Simulation summary

* F5InO8P2Sn2 (#14): DFT (r2SCAN) shear modulus G 39 GPa, Young's modulus E 95 GPa
* CeK2O3 (#12): DFT (r2SCAN) magnetization M 0.0 μ_B/atom
* Cu2Nb3Pb2 (#65): DFT (r2SCAN) atomic volume 20 Å3/atom
* CaGa4 (C2/m), (10-1) surface: DFT (r2SCAN) surface energy σ 0.6 J m-2
* FeSbTi (#131): DFT (r2SCAN) lowest E_f (antisite pair) 2.14 eV
* BiNb3O10 (#2): hybrid DFT (HSE06) calculated energy gap 2.8 eV
* LaBiOSe2 (P4/nmm), interstitial H: a hydrogen-like model (on r2SCAN+rVV10's band mass) (remark: a hydrogen-like estimate) depth of the deepest CTL from the closest band edge 0.00 eV, donor level below the CBM 0.00 eV
* Mo3O14Sb2 (#2): hybrid DFT (HSE06) calculated energy gap 2.6 eV
* CeO6OsSr2 (#14): DFT (r2SCAN) volumetric mass density 7.04 g cm⁻³, energy relative to the most stable decomposition products 52 meV/atom, energy of cohesion 5.97 eV/atom
* Cs2Cu2S2Se2Sn (#46): r2SCAN+rVV10 atomic volume 27 Å3/atom
* Al3Cr4MnO12 (#2): r2SCAN+U incompressibility 236 GPa
* CoSiTa (#62), (1 0 1) surface plane, spin-unpolarized: DFT (PBEsol) surface energy σ 3.2 J m-2
* Cr2O11Pa2 (#166): DFT (r2SCAN) formation energy -2.7 eV/atom
* FHfO3Sc (#14): DFT (r2SCAN) atomic volume 11 Å3/atom
* O2Ti (#61): hybrid DFT (HSE06) calculated E_g (direct) 3.69 eV [experimental value: O2Ti (anatase, I41/amd): smallest direct gap = 3.98 eV (experiment quoted from earlier work)]
* hollandite-type BaO12Ti6 (#87): r2SCAN+U formation energy -3.3 eV/atom
* Ga24In7P32Re (#215): r2SCANh calculated band gap in the presence of spin-orbit coupling 1.45 eV, volumetric mass density 4.46 g cm⁻³, energy relative to the most stable decomposition products 57 meV/atom
* Cs4Te5Zn (#15): r2SCAN+rVV10 shear modulus G 8 GPa, Young's modulus E 21 GPa
* Al2Cd2Hf8N5 (#164): DFT (r2SCAN) magnetization M 0.0 μ_B/atom
* LaLuO5Si (#14): hybrid DFT (HSE06) calculated energy gap 6.3 eV
* Sc2TaN3 (P63/mmc), dilute O solute: DFT (r2SCAN) E_sol(O_N) -5.33 eV, enthalpy of solution of O substituting for N at the solubility limit 0.35 eV, ΔV per O-for-N substitution -0.5 Å³
* MnZn4Zr (#216), (2 1 1) surface plane: DFT (r2SCAN) surface energy σ 1.3 J m-2
* NiPt4 (#12): DFT (r2SCAN) formation energy -0.1 eV/atom
* FLi (#62): TDDFT on the F centre (PBE0, in an embedded cluster) average TD-DFT excitation energy of the F-center absorption band 4.05 eV, TDDFT transition energy of the lowest F-center sub-band 3.71 eV, splitting of the F-center band components at the TD-DFT level 0.58 eV